Calculated properties

* Pd₂HgSb₂ [P2₁/m], no spin: r²SCAN+rVV10 volume per atom 22 Å3/atom
* Lu₃CuSiS₇ [P6₃]: r²SCANh volume per atom 23 Å3/atom
* beta-BaZn₂As₂: r²SCAN+rVV10 volume per atom 23 Å3/atom; vs expt.: BaZn2As2 (Pnma): volume 23.19 Å³/atom (diffraction)
* LiDyS2 [R-3m]: DFT-r2SCAN volume per atom 21 Å3/atom
* BaSn [Cmcm]: DFT-r2SCAN volume per atom 40 Å3/atom; vs expt.: volume 38.53 Å³/atom (diffraction)
* NO3Br [Cmc21]: vdW-DF2 volume per atom 18 Å3/atom
* TmCoIn5 [P4/mmm]: DFT-PBE volume per atom 22 Å3/atom
* Na4Fe2SiAs4 [I-42m]: DFT-r2SCAN volume per atom 21 Å3/atom
* double perovskite LiBa₂OsO₆: DFT-PBE volume per atom 14 Å3/atom; vs expt.: volume 13.31 Å³/atom (diffraction)
* BaSc2O4 [Cmcm]: DFT-PBE volume per atom 14 Å3/atom; vs expt.: BaSc2O4 (C2/c): volume 14.05 Å³/atom (diffraction)
* CsV2F6 [Imma]: r²SCAN+U volume per atom 16 Å3/atom
* spinel diiron nickel tetraoxide: DFT-r2SCAN volume per atom 11 Å3/atom
* Sc₂MnCo [Fm3̄m]: DFT-r2SCAN volume per atom 17 Å3/atom
* NaCdSb [Pnma]: HSEsol volume per atom 26 Å3/atom
* MgW₃H₅ [R3m]: DFT-r2SCAN volume per atom 9 Å3/atom
* BaSrF₄ [P4mm]: r²SCAN+rVV10 volume per atom 16 Å3/atom
* Zr3InB [Pm-3m]: DFT-r2SCAN volume per atom 20 Å3/atom
* Sc₈ZrTe [Cmc2₁]: DFT-PBEsol volume per atom 23 Å3/atom
* Na₂Co₂Al₂O₇ [P3̄1m]: DFT-r2SCAN volume per atom 10 Å3/atom
* LaCuGa₃ [I4mm]: DFT-PBE volume per atom 20 Å3/atom; vs expt.: volume 19.17 Å³/atom (293 K, diffraction)
* PbMgMn₂O₆ [R3̄]: r²SCAN+rVV10 volume per atom 12 Å3/atom
* FeVO₄ (iron orthovanadate) [F4̄3m]: r²SCAN+U volume per atom 23 Å3/atom; vs expt.: FeVO4 (Cmcm): volume 11.86 Å³/atom (diffraction)
* NaInTe₂ [I4/mcm]: DFT-r2SCAN volume per atom 32 Å3/atom; vs expt.: volume 31.53 Å³/atom (diffraction)
* HgPd(CN)₂ [Imm2]: DFT (LDA) volume per atom 16 Å3/atom
* LaBC₅ [Amm2]: DFT-r2SCAN volume per atom 11 Å3/atom
* Ti₃VC₂Sb₂ [P3m1]: DFT-r2SCAN volume per atom 15 Å3/atom
* PbSnF₆ [R3̄]: optB86b-vdW volume per atom 14 Å3/atom
* KInSn₂S₆ [C2/m]: r²SCAN+rVV10 volume per atom 28 Å3/atom
* Fe₂Se₃ (diiron triselenide) [Cc]: DFT-r2SCAN volume per atom 24 Å3/atom
* Ni2Ga [P63/mmc], no spin: DFT-r2SCAN volume per atom 11 Å3/atom
* GdCrF₆ [Fm3̄m]: r²SCAN+U volume per atom 18 Å3/atom
* Nd₃NiPd₂Sn₃ [P6̄2m]: DFT-PBE volume per atom 23 Å3/atom